Formula  Space group  Method  Result  experiment
rhombohedral BaTi4(PO4)6  R-3  r²SCAN  hole effective mass mh* in the (001) plane 18 m₀; hole effective mass along the c axis 13 m₀  -
tetragonal aluminum titanium tantalum oxide (AlTiTaO6)  P42nm  r2SCAN shifted to the HSE06 gap  refractive index at 589 nm (E ⊥ c) 2.20; real part of the refractive index for E ∥ c at 589 nm 2.34  -
monoclinic sodium thallium neptunium sulfide (Na2TlNpS4)  P2/m  r²SCAN  n(Tl 6s) per atom summed over filled states 1.8; occupied Tl 6s band center relative to the valence band maximum -4.06 eV; n(Tl 6p) per atom summed over filled states 1.1; n(Np 6d) per atom summed over filled states 2.4; n(Np 5f) per atom summed over filled states 3.9; occupied Np 5f band center relative to the valence band maximum -1.18 eV  -
trigonal caesium bismuth bromide  P-3m1  HSE  calculated min. direct gap 3.14 eV; calculated electronic band gap Eg with SOC included 2.23 eV; calculated Eg^dir (with SOC) 2.40 eV  band gap 2.56 eV (undoped), optical gap 2.58 eV (layered vacancy-ordered triple perovskite, powder, 300 K, diffuse reflectance)
triclinic Ag2AsSe5  P1  r2SCAN+rVV10  mean Ag Bader volume 22.0 Å3; mean As Bader volume 24.9 Å3; mean Se Bader volume 29.6 Å3  -
rhombohedral NaHCl2  R-3m  r²SCAN  mean atomic volume 22.8 A^3/atom  -
trigonal RbCdSbF6  P3  r²SCAN  electron eff. mass (ab plane) 3.1 m₀; electron mass parallel to the c-axis 1.3 m₀  -
MoPt2GeSi2  Pmc21  r²SCAN  real relative permittivity (n² − k²) at 633 nm 12; imaginary permittivity ε″ at 633 nm 18  -